DFT results

With rVV10, we obtain for At2HIn in P63/mmc, #194 a density of states within about 0.2 eV of the Fermi energy of 0.671 states/eV per atom. With M06-SX, we obtain for MoNb2Pt in P4/mmm, #123 (lattice fixed to that of Nb2MoCu) a computed bandgap of 0.00 eV. With hybrid DFT (HSE06), we obtain for AuNiTi4 in P4/mmm, #123 a volume of 15.6 A^3/atom. With PET-OMat-S (machine-learned potential), we obtain for Al3CuTi2 in Cmmm, #65 a bulk modulus of 113 GPa. Calculations on S2Ti in P42/mnm, #136 with GFN1-xTB (tight binding) (remark: doubtful: it relaxed to a cell whose proportions differ from the given one's by over 8%) yield a volume of 18.2 A^3/atom. Measurements on S2Ti (C2/m) find a volume of 39.12 Å³/atom (diffraction). Calculations on CPbY3 in Pm-3m, #221 with DFT (LDA) yield a volume of 22.3 A^3/atom. With WC, we obtain for hcp Mg in P63/mmc (-1.2% uniaxial strain along [11-20]) a density of states within about 0.2 eV of the Fermi energy of 0.406 states/eV per atom, an average Fermi velocity of 9.229 10⁵ m/s, a Drude plasma energy ħω_p averaged over directions of 7.776 eV, a direction-averaged ρλ of 9.573 10⁻¹⁶ Ω m², an E_strained − E_unstrained of 0.576 meV per atom and a longitudinal stress in uniaxial tension (+) or compression (−) of -0.683 GPa. With DFT (r2SCAN), we obtain for BiLaRb2S4 in P2/m, #10 a density of 4.497 g/cm³, a mean NN distance of 2.996 Å, an a-axis length of 7.336 Å, a length of lattice vector b of 4.244 Å, a unit cell dimension c of 8.055 Å and a conventional unit-cell parameter β of 107.7 degrees. Calculations on Be3HgS2Se2 in Pmm2, #25 with hybrid DFT (HSE06) yield a volume of 18.2 A^3/atom. Calculations on Al3VW2 in P4/mmm, #123 with DFT (PBEsol) (remark: doubtful) yield a density of states within about 0.2 eV of the Fermi energy of 0.935 states/eV per atom. Calculations on CaGeSe2 in Pm with DFT (r2SCAN) yield a me* of 0.28 m_0. Calculations on wurtzite TeZn (+3.38% shear deformation between [0001] and [1-100]) with DFT (r2SCAN) yield a mean NN distance of 2.639 Å, a smallest first-neighbour distance of zinc of 2.637 Å and a first-shell Zn bond distance (max.) of 2.658 Å.